Computed values

* CrInPt2 (P4/mmm, no. 123): DFT-HSE06 average volume per atom 16.3 Å³ per atom
* Al4Co8HfNb3 (Pm-3m, no. 221): SevenNet-l3i5 (machine-learned potential) average volume per atom 13.4 Å³ per atom
* Cd4Hg2SeTe5 (Cm, no. 8): MACE-MPA-0 (machine-learned potential) average volume per atom 35.7 Å³ per atom
* NPY2 (P4/nmm, no. 129), at 2 GPa: DFT-r2SCAN average volume per atom 19.8 Å³ per atom
* Co2Zr (Fd-3m, no. 227): optB86b-vdW average volume per atom 13.3 Å³ per atom; vs experiment: volume = 13.89 Å³/atom (diffraction)
* Sc2CoAl4Ge2 (I4/mmm): DFT-r2SCAN average volume per atom 16.8 Å³ per atom
* CrNi6Sn (P4/mmm): MACE-MPA-0 (machine-learned potential) average volume per atom 12.0 Å³ per atom
* In2Ge2O7 (indium germanate) (P43212, no. 96): DFT-PBEsol average volume per atom 12.1 Å³ per atom; vs experiment: In2Ge2O7 (C2/m): volume = 12.54 Å³/atom (diffraction)